Ba2ZrTiO6 (Pmm2) (at 6 GPa) was studied in HSE06 hybrid DFT, where its calculated Eg (direct) equals 4.269 eV.
Within EAM (force field), ε-iron is found to have a cell volume per atom of 11.9 A^3/atom. As measured, Fe (Im-3m) has a volume of 11.70 Å³/atom (8 K, diffraction).
Er2CuAl3 (R-3m) (-0.8% uniaxial strain along [0001]) was studied in DFT-LDA, where its cell volume per atom equals 17.9 A^3/atom.
Within DFT (PBE), YPd3N2I2 (Cc) is found to have a cell volume per atom of 23.3 A^3/atom.
calcium zirconate (P4mm) was studied in DFT (PBE), where its cell volume per atom equals 14.6 A^3/atom. As measured, CaZrO3 (Pm-3m) has a volume of 12.99 Å³/atom (diffraction).
InPtZn (Imma) (ε_[001] = -1.2%, uniaxial) was studied in LDA (VWN), where its calculated E_gap equals 0.00 eV.
rocksalt silver bromide (Fm-3m) (initial structure: P21/m) was studied in DFT (PBEsol), where its cell volume per atom equals 22.8 A^3/atom. In experiments on it, the volume is 24.04 Å³/atom (diffraction).
Within DFT-LDA, In4AlP2Sb3 (Imm2) (-0.5% biaxial strain in the (001) plane) is found to have a cell volume per atom of 29.0 A^3/atom.
Within GLLB-SC, SnPbO3 (Amm2) (under biaxial strain of -1.2% in the (001) plane) is found to have an average electron effective mass of 0.33 m0.
Within vdW-DF-cx, a 2D sheet of MoSSe (+2% in-plane biaxial strain) is found to have a calculated E_gap of 1.22 eV.
Within HSEsol, GeSnO3 (Amm2) (under an applied pressure of 2.5 GPa) is found to have a calculated Eg (direct) of 3.974 eV.
Within DFT (PBEsol), Hg6SSe5 (P3m1) (remark: doubtful: it includes the strain energy of another functional's geometry) is found to have a ΔEf of -0.16 eV/atom.
Within PBEsol0, La2TaPO8 (Cm) is found to have a calculated Eg (direct) of 5.530 eV.
Within SevenNet-l3i5 (machine-learned potential), tungsten carbide (Cmcm) (ε_[100] = -1.2%, uniaxial) is found to have a strain energy per atom of 1.818 meV/atom and a longitudinal stress in uniaxial tension (+) or compression (−) of -4.522 GPa.
Within SevenNet-l3i5 (machine-learned potential), a sheet of PbTe (on the lattice of SnTe) is found to have a lowest ω_opt(Γ) (< 0 if imaginary) of 30.09 cm⁻¹.
ordered Hf0.5Ti0.5Si (Cmmm) was studied in DFT (PBEsol), where its electronic density of states near the Fermi level (within about 0.2 eV) equals 0.492 states/eV per atom and its ⟨vF⟩ equals 4.049 10⁵ m/s.